With GGA-PBEsol, we obtain for HfCuNi in I4mm (on the lattice of HfPdNi) a resistivity from phonons at 300 K (in the basal plane) of 17.58 μΩ cm, a resistivity from phonons at 300 K (along c) of 20.56 μΩ cm, an electron-phonon coupling constant λ of 0.286 and an electrons' mean free path at 300 K of 8.681 nm.
Calculations on TaNbMo4 in P-3m1 with r²SCAN yield a resistivity from phonons at 300 K (in the basal plane) of 4.835 μΩ cm, a resistivity from phonons at 300 K (along c) of 4.888 μΩ cm, an electron-phonon coupling constant λ of 0.261 and an electrons' mean free path at 300 K of 17.23 nm.
With GGA-PBEsol, we obtain for CaY3 in P4/mmm a resistivity from phonons at 300 K (in the basal plane) of 65.24 μΩ cm, a resistivity from phonons at 300 K (along c) of 75.97 μΩ cm, an electron-phonon coupling constant λ of 0.471 and an electrons' mean free path at 300 K of 2.884 nm.
Calculations on TiTa2Si2 in P4/mbm with r²SCAN yield a resistivity from phonons at 300 K (in the basal plane) of 29.54 μΩ cm, a resistivity from phonons at 300 K (along c) of 20.80 μΩ cm, an electron-phonon coupling constant λ of 0.177 and an electrons' mean free path at 300 K of 13.04 nm.
Calculations on ZrMo2N3 in P-6m2 (on the lattice of ZrNb2N3) with r²SCAN (remark: doubtful) yield a resistivity from phonons at 300 K (in the basal plane) of 52.27 μΩ cm, a resistivity from phonons at 300 K (along c) of 580.9 μΩ cm, an electron-phonon coupling constant λ of 0.903 and an electrons' mean free path at 300 K of 2.243 nm.
With GGA-PBEsol, we obtain for HfNi2Si2 in I4/mmm a resistivity from phonons at 300 K (in the basal plane) of 15.23 μΩ cm, a resistivity from phonons at 300 K (along c) of 8.443 μΩ cm, an electron-phonon coupling constant λ of 0.290 and an electrons' mean free path at 300 K of 8.784 nm.
With r²SCAN, we obtain for Mg3Ir2RhSn3 in P-62m a resistivity from phonons at 300 K (in the basal plane) of 19.28 μΩ cm, a resistivity from phonons at 300 K (along c) of 38.99 μΩ cm, an electron-phonon coupling constant λ of 0.684 and an electrons' mean free path at 300 K of 8.980 nm.
Calculations on HfMgAl2 in P4/mmm (on the lattice of HfZnAl2) with r²SCAN yield a resistivity from phonons at 300 K (in the basal plane) of 5.633 μΩ cm, a resistivity from phonons at 300 K (along c) of 5.349 μΩ cm, an electron-phonon coupling constant λ of 0.145 and an electrons' mean free path at 300 K of 28.38 nm.
With r²SCAN, we obtain for RuNi2Al3 in P4/mmm a resistivity from phonons at 300 K (in the basal plane) of 7.756 μΩ cm, a resistivity from phonons at 300 K (along c) of 13.48 μΩ cm, an electron-phonon coupling constant λ of 0.220 and an electrons' mean free path at 300 K of 17.16 nm.
With GGA-PBEsol, we obtain for YZrB4 in P6/mmm (2 + 2 superlattice) a resistivity from phonons at 300 K (in the basal plane) of 12.17 μΩ cm, a resistivity from phonons at 300 K (along c) of 22.79 μΩ cm, an electron-phonon coupling constant λ of 0.318 and an electrons' mean free path at 300 K of 13.22 nm.
With GGA-PBEsol, we obtain for La2C in P-3m1 a resistivity from phonons at 300 K (in the basal plane) of 40.24 μΩ cm, a resistivity from phonons at 300 K (along c) of 49.64 μΩ cm, an electron-phonon coupling constant λ of 0.412 and an electrons' mean free path at 300 K of 5.545 nm.
With r²SCAN, we obtain for HfV3Ga2N2 in P3m1 a resistivity from phonons at 300 K (in the basal plane) of 46.28 μΩ cm, a resistivity from phonons at 300 K (along c) of 369.3 μΩ cm, an electron-phonon coupling constant λ of 0.764 and an electrons' mean free path at 300 K of 2.228 nm.
With r²SCAN, we obtain for ScCoAl5 in P4/mmm a resistivity from phonons at 300 K (in the basal plane) of 8.713 μΩ cm, a resistivity from phonons at 300 K (along c) of 20.79 μΩ cm, an electron-phonon coupling constant λ of 0.194 and an electrons' mean free path at 300 K of 16.11 nm.
Calculations on TaZrVN3 in P-6 (on the lattice of TaNbVN3) with r²SCAN yield a resistivity from phonons at 300 K (in the basal plane) of 55.08 μΩ cm, a resistivity from phonons at 300 K (along c) of 40.87 μΩ cm, an electron-phonon coupling constant λ of 0.521 and an electrons' mean free path at 300 K of 4.660 nm.
With GGA-PBEsol, we obtain for ordered W0.5Mo0.5Pt in I4/mmm (on the lattice of WMoRh2) a resistivity from phonons at 300 K (in the basal plane) of 26.82 μΩ cm, a resistivity from phonons at 300 K (along c) of 23.26 μΩ cm, an electron-phonon coupling constant λ of 0.623 and an electrons' mean free path at 300 K of 4.031 nm.
Calculations on ZnZr3N4 in I4/mmm with r²SCAN yield a resistivity from phonons at 300 K (in the basal plane) of 25.38 μΩ cm, a resistivity from phonons at 300 K (along c) of 69.37 μΩ cm, an electron-phonon coupling constant λ of 0.818 and an electrons' mean free path at 300 K of 4.178 nm.
With r²SCAN, we obtain for CaY2P in R-3m a resistivity from phonons at 300 K (in the basal plane) of 46.00 μΩ cm, a resistivity from phonons at 300 K (along c) of 128.2 μΩ cm, an electron-phonon coupling constant λ of 0.273 and an electrons' mean free path at 300 K of 5.035 nm.
Calculations on CaLuS2 in P63/mmc with r²SCAN yield a resistivity from phonons at 300 K (in the basal plane) of 27.28 μΩ cm, a resistivity from phonons at 300 K (along c) of 25.43 μΩ cm, an electron-phonon coupling constant λ of 0.348 and an electrons' mean free path at 300 K of 7.160 nm.
Calculations on Ga3NPAs in P3m1 with GGA-PBEsol (remark: doubtful) yield a resistivity from phonons at 300 K (in the basal plane) of 72.74 μΩ cm, a resistivity from phonons at 300 K (along c) of 148.8 μΩ cm, an electron-phonon coupling constant λ of 0.201 and an electrons' mean free path at 300 K of 11.63 nm.
In the lab, TaAl (phase not stated) shows a resistivity of 27 μΩ cm. With GGA-PBEsol, we obtain for TaAl in P63/mmc a resistivity from phonons at 300 K (in the basal plane) of 11.71 μΩ cm, a resistivity from phonons at 300 K (along c) of 29.21 μΩ cm, an electron-phonon coupling constant λ of 0.418 and an electrons' mean free path at 300 K of 8.761 nm.
With r²SCAN, we obtain for Ti3Mo2Ni in P4/mmm a resistivity from phonons at 300 K (in the basal plane) of 29.95 μΩ cm, a resistivity from phonons at 300 K (along c) of 59.33 μΩ cm, an electron-phonon coupling constant λ of 0.887 and an electrons' mean free path at 300 K of 2.384 nm.
With GGA-PBEsol, we obtain for LaPtGe2Si in I4mm (on the lattice of LaNiGe2Si) a resistivity from phonons at 300 K (in the basal plane) of 14.62 μΩ cm, a resistivity from phonons at 300 K (along c) of 44.45 μΩ cm, an electron-phonon coupling constant λ of 0.347 and an electrons' mean free path at 300 K of 10.05 nm.
Calculations on La2Ni2SiP in P-6m2 with r²SCAN yield a resistivity from phonons at 300 K (in the basal plane) of 29.67 μΩ cm, a resistivity from phonons at 300 K (along c) of 489.2 μΩ cm, an electron-phonon coupling constant λ of 0.297 and an electrons' mean free path at 300 K of 5.840 nm.
When unstrained NbO (Pm-3m) is measured, the resistivity is 21 μΩ cm (295 K). With GGA-PBEsol, we obtain for NbO in Pm-3m (+0.5% uniaxial strain along [111]) a resistivity from phonons at 300 K (in the basal plane) of 14.77 μΩ cm, a resistivity from phonons at 300 K (along c) of 14.85 μΩ cm, an electron-phonon coupling constant λ of 0.468 and an electrons' mean free path at 300 K of 9.087 nm.